SnGe2Te3 in #8, (100)-plane biaxial strain: -3% by DFT (PBE) -> lattice constant a 19.29 Å, lattice constant b 4.188 Å, lattice constant c 4.377 Å, density 6.201 g/cm³, mean distance to the nearest neighbour 2.865 Å, shortest distance from Te to its first shell of neighbours 2.806 Å
ordered InTe0.25Se0.25S0.5 in #156, (0001)-plane biaxial strain: +2% by PBE+D3(BJ) -> lattice constant a 4.114 Å, lattice constant c 32.65 Å, density 5.065 g/cm³, mean distance to the nearest neighbour 2.666 Å, shortest distance from In to its first shell of neighbours 2.586 Å, longest distance from In to its first shell of neighbours 2.814 Å
VW3Ta2C6 in #8, (010)-plane biaxial strain: -3% by r2SCAN meta-GGA -> lattice constant a 5.721 Å, lattice constant b 5.718 Å, lattice constant c 7.567 Å, density 14.16 g/cm³, mean distance to the nearest neighbour 2.163 Å, shortest distance from V to its first shell of neighbours 2.131 Å
ZnAuNiPd in #216 by DFT (PBEsol) -> lattice constant a 6.031 Å, density 12.94 g/cm³, mean distance to the nearest neighbour 2.611 Å
InFeY2 in #185 by DFT (PBE) -> lattice constant a 8.111 Å, lattice constant c 9.747 Å
Zn2MgO3 in #44, (001)-plane biaxial strain: +0.8% by DFT (PBEsol) -> lattice constant a 3.262 Å, lattice constant b 9.746 Å, lattice constant c 4.471 Å, density 4.745 g/cm³, mean distance to the nearest neighbour 1.970 Å, shortest distance from Mg to its first shell of neighbours 1.964 Å
ReNbSi4 in #12, (001)-plane biaxial strain: +2.4% by DFT (PBE) -> lattice constant a 8.765 Å, lattice constant b 3.307 Å, lattice constant c 6.458 Å, density 7.542 g/cm³, mean distance to the nearest neighbour 2.648 Å, shortest distance from Nb to its first shell of neighbours 2.653 Å
TiSc2BaO6 in #155, at 10 GPa by DFT (PBE) -> lattice constant a 5.547 Å, lattice constant c 14.04 Å, density 4.940 g/cm³, mean distance to the nearest neighbour 1.970 Å, shortest distance from Ti to its first shell of neighbours 1.834 Å, longest distance from Ti to its first shell of neighbours 1.834 Å
MgCdSn2O4 in Pm, at 12 GPa by PBE+D3(BJ) -> lattice constant a 4.907 Å, lattice constant b 3.277 Å, lattice constant c 6.966 Å, density 6.525 g/cm³, mean distance to the nearest neighbour 2.043 Å, shortest distance from Cd to its first shell of neighbours 2.156 Å
Bi2Lu2AsCl in #156, at 4 GPa by r²SCAN+D3(BJ) -> lattice constant a 3.728 Å, lattice constant c 25.62 Å, density 9.458 g/cm³, mean distance to the nearest neighbour 2.895 Å, shortest distance from Bi to its first shell of neighbours 2.790 Å, longest distance from Bi to its first shell of neighbours 3.728 Å
Ni3Cu3InBi in Pm by DFT (PBEsol) -> lattice constant a 4.897 Å, lattice constant b 4.221 Å, lattice constant c 5.288 Å, density 10.49 g/cm³, mean distance to the nearest neighbour 2.551 Å, β of the conventional cell 90.12 °
AlCl3 in C2/m, at 4 GPa by PBE+D3(BJ) -> lattice constant a 5.769 Å, lattice constant b 9.985 Å, lattice constant c 5.765 Å, density 2.825 g/cm³, mean distance to the nearest neighbour 2.299 Å, shortest distance from Al to its first shell of neighbours 2.298 Å; vs expt.: AlCl3 (C2/m): a = 5.914, b = 10.234, c = 6.148 Å (diffraction structure refinement, on the paper's own axes); AlCl3 (monoclinic, C2/m) at ambient pressure: density = 2.48 g/cm³ (calculated from crystal structure)
ordered Mg0.5Cd0.5SnSe2 in #65, +1.6% strain applied along the [001] axis by DFT (PBE) -> lattice constant a 8.221 Å, lattice constant b 11.70 Å, lattice constant c 4.212 Å, density 5.657 g/cm³, mean distance to the nearest neighbour 2.896 Å, shortest distance from Mg to its first shell of neighbours 2.842 Å
ordered Mg0.25Zn0.75O in #9, (001)-plane biaxial strain: -2% by r2SCAN meta-GGA -> lattice constant a 10.17 Å, lattice constant b 6.360 Å, lattice constant c 5.757 Å, density 5.074 g/cm³, mean distance to the nearest neighbour 1.958 Å, shortest distance from O to its first shell of neighbours 1.950 Å
ordered Sn1.5Ge0.5C in #186, (11-20)-plane biaxial strain: +3% by DFT (PBEsol) -> lattice constant a 3.820 Å, lattice constant c 19.80 Å, density 6.171 g/cm³, mean distance to the nearest neighbour 2.287 Å, shortest distance from Ge to its first shell of neighbours 2.553 Å, longest distance from Ge to its first shell of neighbours 2.734 Å
ordered Ga0.25Al0.75Sb in #38 by DFT (PBEsol) -> lattice constant a 4.358 Å, lattice constant b 8.708 Å, lattice constant c 12.29 Å, density 4.539 g/cm³, mean distance to the nearest neighbour 2.661 Å
2H-WSe2 in P63/mmc, at 3 GPa by PBE+D3(BJ) -> lattice constant a 3.249 Å, lattice constant c 12.43 Å, density 9.987 g/cm³, mean distance to the nearest neighbour 2.525 Å, shortest distance from W to its first shell of neighbours 2.525 Å, longest distance from W to its first shell of neighbours 2.525 Å; vs expt.: WSe2 (2H, P63/mmc) at ambient pressure: a = 3.286 Å; WSe2 (hexagonal, P63/mmc) at ambient pressure: density = 9 g/cm³
TiSO5 in Pnma by DFT (PBEsol) -> lattice constant a 11.11 Å, lattice constant b 5.255 Å, lattice constant c 6.588 Å, density 2.762 g/cm³, mean distance to the nearest neighbour 1.561 Å, shortest distance from O to its first shell of neighbours 1.463 Å; vs expt.: a = 10.953, b = 5.152, c = 6.426 Å (298 K, diffraction, on the paper's own axes); TiSO5 (phase not stated): density = 2.96 g/cm³
AlHf2Be2Sb in #187 by DFT-LDA -> lattice constant a 3.916 Å, lattice constant c 7.067 Å, density 9.266 g/cm³, mean distance to the nearest neighbour 2.449 Å, shortest distance from Hf to its first shell of neighbours 2.825 Å, longest distance from Hf to its first shell of neighbours 2.915 Å
ZnGaInO4 in #160, -1.5% strain applied along the [0001] axis by DFT-LDA -> lattice constant a 3.295 Å, lattice constant c 25.10 Å, density 6.627 g/cm³, mean distance to the nearest neighbour 1.954 Å, shortest distance from In to its first shell of neighbours 2.161 Å, longest distance from In to its first shell of neighbours 2.171 Å; vs expt.: ZnGaInO4 (R-3m): density = 6.1 g/cm³ (single crystal, epitaxial film, X-ray reflectivity)
B3N2P in #44 by r2SCAN meta-GGA -> lattice constant a 2.788 Å, lattice constant b 8.422 Å, lattice constant c 3.948 Å, density 3.276 g/cm³, mean distance to the nearest neighbour 1.643 Å, shortest distance from N to its first shell of neighbours 1.596 Å
Mn2FeTe3 in R-3c, at 2 GPa by DFT (PBEsol) -> lattice constant a 6.982 Å, lattice constant c 15.24 Å, density 8.491 g/cm³, mean distance to the nearest neighbour 2.588 Å, shortest distance from Te to its first shell of neighbours 2.641 Å, longest distance from Te to its first shell of neighbours 2.669 Å
NiZr6Te2 in #189 by DFT (PBEsol) -> lattice constant a 7.644 Å, lattice constant c 3.662 Å, density 7.716 g/cm³, mean distance to the nearest neighbour 2.792 Å, shortest distance from Zr to its first shell of neighbours 2.590 Å, longest distance from Zr to its first shell of neighbours 3.269 Å
ordered PbS0.5Se0.5 in #166, initial structure: R-3m by r2SCAN meta-GGA -> lattice constant a 4.297 Å, lattice constant c 21.04 Å, density 7.780 g/cm³, mean distance to the nearest neighbour 3.020 Å, shortest distance from Pb to another atom 3.001 Å